DFT results

| crystal | symmetry | case | functional | remark | result | expt. |
|---|---|---|---|---|---|---|
| L10 NiFe(110) | P4/mmm | 10.7 Å film | DFT (PBE) | - | ⟨d<sub>NN</sub>⟩ 2.491 Å; film thickness t from the outermost nuclear positions 8.881 Å; shortest interatomic contact 2.469 Å | - |
| lacunar spinel Mo<sub>4</sub>GaSe<sub>8</sub>(001) | - | 5.1 Å film | DFT (PBEsol) | - | surface formation energy 0.49 J/m^2 | - |
| MnNbAs2 | - | (10-10) film, about 9 Å thick, with Bi for the outermost As | DFT (PBE) | - | DOS within ~0.2 eV of E<sub>F</sub> 0.758 states/eV per atom; spin polarization P close to the Fermi level -35.61 %; largest atomic spin magnetic moment 3.386 μB | - |
| In<sub>4</sub>PAs<sub>3</sub> | R3m | neutral missing phosphorus atom (V<sub>P</sub>), 32-atom cell, from the pure elements | DFT (PBEsol) | - | defect formation energy 2.21 eV | - |
| α-PbF2 | Pnma | (010) surface, 7.7 Å film | RPBE | doubtful: it includes the strain energy of another functional's geometry | surface formation energy 0.07 J/m^2 | - |
| SnGeSiN<sub>4</sub> | P2<sub>1</sub>/m | - | DFT (PBE) | - | electron effective mass m* 0.27 m₀ | - |
| In<sub>4</sub>Te<sub>2</sub>SeS | P3m1 | antimony incorporated on the sulfur sublattice (Sb<sub>S</sub>), 1 in 4 | PBE+D3(BJ) | - | substitution energy E<sub>sub</sub> 1.60 eV | - |
| Ru<sub>3</sub>IrO<sub>8</sub> | C2/m | neutral missing oxygen atom (V<sub>O</sub>) (site 3 of 3), 24-atom cell | DFT (PBE) | - | average outward displacement of the defect's nearest neighbors -0.065 Å; displacement d<sub>max</sub> of the most displaced host atom 0.124 Å | - |
| tiemannite (HgSe) | - | - | DFT (PBE) | - | V/N 30.8 Å3/atom | volume = 28.15 Å³/atom (diffraction) |
| WMoS<sub>2</sub>Se<sub>2</sub> | P-6m2 | arsenic incorporated on the sulfur sublattice (As<sub>S</sub>), under +1.5% of biaxial strain in the (0001) plane (on the ordered crystal's own axes), 12.5% As | PBE+D3(BJ) | - | a-axis length 3.262 Å; c-axis length 12.21 Å; mean dopant-site bond length (CN = 3) 2.542 Å; change in cell volume per atom -1.116 % | - |
| Tl<sub>3</sub>NSe<sub>2</sub>S | Cm | - | DFT (PBE) | doubtful: the gap is so narrow that the bands may be inverted | electron effective mass m* 0.47 m₀ | - |
| W<sub>2</sub>S<sub>3</sub>Se | P3m1 | vanadium incorporated on the tungsten sublattice (site 2 of 4), 25% V | LAK | - | net spin magnetization integrated over the cell 0.935 μB; largest atomic spin magnetic moment 0.982 μB | - |
| spinel MgY<sub>2</sub>Se<sub>4</sub> | - | - | B3LYP | - | theoretical maximum gap around the Fermi energy 2.662 eV; theoretical E<sub>LUMO</sub> − E<sub>HOMO</sub> 2.662 eV | - |
| SrAuAs | Cmcm | under +3% of biaxial strain in the (10-10) plane (on the ordered crystal's own axes) | DFT (PBE) | - | a-axis length 4.660 Å; unit-cell parameter b 7.706 Å; c-axis length 8.864 Å | - |
| GaN | - | silicon incorporated on the gallium sublattice (Si<sub>Ga</sub>), 12.5% Si | DFT (PBEsol) | - | a-axis length 3.175 Å; c-axis length 5.196 Å; mean dopant-site bond length (CN = 4) 1.794 Å; change in cell volume per atom -0.344 % | - |
| Sn2Pt2Se5S3 | - | sheet | DFT-LDA | - | m<sub>h</sub>* (harmonic average over directions) 0.365 m₀; alloy formation energy referenced to the corresponding SnPtS<sub>4</sub> and SnPtSe<sub>4</sub> sheets 14.77 meV/atom | - |